Simulation summary

Calculations on Al3As3GaP [Amm2] (biaxially strained by -3% in the (001) plane) with r2SCAN meta-GGA yield a volume of 21.5 Å³ per atom.
With HSE06 hybrid DFT, we obtain for Bi2In6SbSeTe2 [Cm] a volume of 28.9 Å³ per atom.
Calculations on BiSbSc2 [P63/mmc] (biaxially strained by +1% in the (0001) plane) with r2SCAN meta-GGA yield a volume of 26.8 Å³ per atom.
Calculations on HfIn3Ta2Ti6 [Cmmm] with PET-OMat-S (machine-learned potential) yield a volume of 18.9 Å³ per atom.
With GGA-PBEsol, we obtain for Lu2SnSe [R-3m] a volume of 24.4 Å³ per atom.
With r2SCAN+rVV10, we obtain for RuRh4Co5 [P4/mmm] a volume of 12.9 Å³ per atom.
Calculations on AgCd3Nb6 [Amm2] with PET-MAD-S 1.6 (machine-learned potential) yield a volume of 18.7 Å³ per atom.
Calculations on PtSi [P4/nmm] with r2SCAN meta-GGA yield a volume of 14.5 Å³ per atom. Experiment gives PtSi (Pnma) a volume of 14.79 Å³/atom (diffraction).
Calculations on W2SSe3 [P-1] with r2SCAN+rVV10 yield a volume of 20.6 Å³ per atom.
Calculations on Br6K2Th [P-31m] (uniaxially strained by -1% along [11-20]) with HSE06+D3(BJ) yield a volume of 37.6 Å³ per atom.
With GGA-PBEsol, we obtain for Cu2Rh [I4/mmm] a volume of 12.2 Å³ per atom.
With GGA-PBEsol, we obtain for Ga2GeTe4 [C2/m] a volume of 27.5 Å³ per atom.